With r2SCAN, we obtain for yavapaiite-type BaMo(PO<sub>4</sub>)<sub>2</sub> a calculated density of 4.13 g/cm^3 and an atomisation energy per atom of 5.69 eV atom⁻¹.
Calculations on ScIrH (space group P4/mmm) with r2SCAN yield a calculated density of 11.02 g/cm^3, an energy relative to competing phases of 79 meV per atom, an atomisation energy per atom of 5.28 eV atom⁻¹ and a total density of states (TDOS) at E<sub>F</sub> of 0.19 per eV per atom.
With r2SCAN, we obtain for EuSiF<sub>6</sub> (space group P-31c) (remark: the magnetic order is undecided) a maximum magnetic moment on an individual atom of 6.78 μ_B, a J<sub>s</sub> of 0.70 T and an E(lowest non-FM order) − E(FM) of 0.0 meV per magnetic atom.
Calculations on TcAsP<sub>3</sub> (space group P-1) with HSE06 yield a calculated VBM–CBM gap of 1.10 eV.
Calculations on TiMo<sub>4</sub>As<sub>4</sub> (space group Cm) with r2SCAN yield a formation energy of -0.47 eV atom⁻¹.
Calculations on AgBS<sub>2</sub> (space group I-42d) with r2SCANh yield a total magnetic moment per atom of 0.00 μ_B/atom.
Measurements on Cr2B (I4/mcm) find a volume of 9.67 Å³/atom (diffraction). Calculations on orthorhombic dichromium boride with PBE yield a cell volume per atom of 9.4 Å³ per atom.
With r2SCAN+rVV10, we obtain for MgV2O5 (space group Cmcm) a calculated density of 3.43 g/cm^3, an energy relative to competing phases of 54 meV per atom and an atomisation energy per atom of 6.00 eV atom⁻¹.
Calculations on KCr<sub>5</sub>Te<sub>6</sub>Se<sub>2</sub> (space group C2/m) with r2SCAN fit to orders, mean field yield a T<sub>C</sub>^MFA (total-energy mapping) of 402 K.
With r2SCAN+rVV10, we obtain for delafossite LaCuO<sub>2</sub> (space group R-3m) a calculated minimum direct band gap of 2.69 eV.
Calculations on MgBe<sub>2</sub>F<sub>6</sub> (space group C2) with HSE06 yield a calculated VBM–CBM gap of 9.57 eV.
Calculations on B4CN4 (space group Fmm2) with PBE yield a calculated density of 1.73 g/cm^3, an energy relative to competing phases of 111 meV per atom and an atomisation energy per atom of 7.00 eV atom⁻¹.